At the PBEsol level, monoclinic SnSiGe8C2 (space group Cm) (-0.8% biaxial strain in the (010) plane) shows a density of states N(E) averaged over approximately EF ± 0.4 eV of 0.103 states/eV per atom, an energy relative to the unstrained structure of 1.544 meV per atom and an average in-plane normal stress (+ tensile, − compressive) of -1.545 GPa.
At the LDA level, rhombohedral PdCoPt2Si8 (space group R-3m) shows a density of states N(E) averaged over approximately EF ± 0.4 eV of 0.226 states/eV per atom.
Experiment gives unstrained FePt (CuAuI type, P4/mmm) an ordered moment of 2.8 μB (for Fe, 300 K, atomically ordered). At the r2SCAN level, rhombohedral FePt (space group R-3m) (-2% biaxial strain in the (0001) plane) (remark: not the ground state) shows a density of states N(E) averaged over approximately EF ± 0.4 eV of 0.825 states/eV per atom and a largest local spin magnetic moment μ_spin of 2.953 μB.
At the TPSS level, Hf3TiNb2N6 (space group C2/m) (+3% uniaxial strain along [001], other dimensions held) shows a density of states N(E) averaged over approximately EF ± 0.4 eV of 0.365 states/eV per atom.
According to PBE, Fe3N4 (space group Fd-3m) has a density of states N(E) averaged over approximately EF ± 0.4 eV of 0.693 states/eV per atom, a degree of spin polarisation around EF of -25.33 % and a largest local spin magnetic moment μ_spin of 1.560 μB.
According to optB86b-vdW, trigonal Al5Cu (space group P-3m1) has a density of states N(E) averaged over approximately EF ± 0.4 eV of 0.369 states/eV per atom.
At the LDA level, monoclinic In4AuCu7 (space group P2/m) shows a density of states N(E) averaged over approximately EF ± 0.4 eV of 0.238 states/eV per atom.
At the PBEsol level, orthorhombic Ni4GeSi (space group Pmc2_1) shows a density of states N(E) averaged over approximately EF ± 0.4 eV of 0.434 states/eV per atom.
According to rVV10, Ti3ReS7Te (space group P3m1) has a density of states N(E) averaged over approximately EF ± 0.4 eV of 0.636 states/eV per atom, a degree of spin polarisation around EF of 4.89 % and a largest local spin magnetic moment μ_spin of 0.152 μB.
At the vdW-DF-cx level, thiospinel V2CuS4 shows a density of states N(E) averaged over approximately EF ± 0.4 eV of 0.814 states/eV per atom, a degree of spin polarisation around EF of 66.62 % and a largest local spin magnetic moment μ_spin of 1.360 μB.
According to PBE, rhombohedral V2Ti4HfN7 (space group R3m) has a density of states N(E) averaged over approximately EF ± 0.4 eV of 0.533 states/eV per atom.
As measured, unstrained IrNa2O3 (C2/m) has an ordered moment of 0.22 μB (single crystal, for Ir, single-crystal neutron diffraction). At the PBE level, α-IrNa2O3 (+2.25% uniaxial strain along [100], other dimensions held) shows a density of states N(E) averaged over approximately EF ± 0.4 eV of 0.465 states/eV per atom, a degree of spin polarisation around EF of -40.76 %, a largest local spin magnetic moment μ_spin of 0.605 μB, an energy relative to the unstrained structure of 2.878 meV per atom and a uniaxial stress (+ tensile, − compressive) of 4.077 GPa.
At the PBEsol level, monoclinic In2B4N3P3 (space group Cm) shows a density of states N(E) averaged over approximately EF ± 0.4 eV of 0.173 states/eV per atom.
At the PBEsol level, orthorhombic Hf2WNbGe8 (space group Pmmm) shows a density of states N(E) averaged over approximately EF ± 0.4 eV of 0.405 states/eV per atom.
At the r2SCAN level, trigonal MoSi2C3 (space group P3m1) (+1% biaxial strain in the (0001) plane) shows a density of states N(E) averaged over approximately EF ± 0.4 eV of 0.321 states/eV per atom.
According to r2SCAN, hexagonal Ni5Ce (space group P6/mmm) (at 12 GPa, started as Imm2) has a density of states N(E) averaged over approximately EF ± 0.4 eV of 0.939 states/eV per atom, a degree of spin polarisation around EF of -38.10 % and a largest local spin magnetic moment μ_spin of 0.362 μB.